Calculated properties

AlSb (aluminium antimonide) in F-43m, No. 216, -1% [110] uniaxial strain by hybrid DFT (HSE06) -> volume 29.2 Å³ per atom; vs observed: unstrained AlSb (F-43m): volume 28.86 Å³/atom (diffraction)
Ta-Nb compound Ta3Nb4 in I4/mmm, No. 139, (110)-plane biaxial strain: +0.75% by hybrid DFT (HSE06) -> density of states within about 0.2 eV of the Fermi level 1.151 states/eV per atom, energy relative to the unstrained cell 0.553 meV/atom, mean in-plane stress, positive in tension 0.979 GPa
Lu2O2Te in P-3m1, +1% biaxial strain in the (10-10) plane by r2SCAN+D4 -> volume 17.9 Å³ per atom
Ga2AlBP4 in R3m, No. 160, keeping the Ga2AlBAs4 lattice by rMS-RPBEl -> computed band gap 0.95 eV
La3Zn2Al in P4/mmm by DFT (r2SCAN) -> volume 26.9 Å³ per atom
Mg-Nb-Ir-Ni compound MgNbIrNi in F-43m, No. 216 by SevenNet-l3i5 (machine-learned potential) -> formation energy -0.34 eV per atom
CsRbLiInH6 in P3m1, No. 156, (0001)-plane biaxial strain: +1.6% by PET-MAD-S 1.6 (machine-learned potential) -> energy relative to the unstrained cell 1.184 meV/atom, mean in-plane stress, positive in tension 0.663 GPa
Cd5ZnSTe5 in P3m1, No. 156 by PET-OMat-S (machine-learned potential) -> shear modulus (Hill average) 14.23 GPa, Young's modulus (Hill average) 37.86 GPa, elastic constant C11 56.24 GPa, elastic constant C12 29.58 GPa, elastic constant C13 23.71 GPa, elastic constant C33 67.87 GPa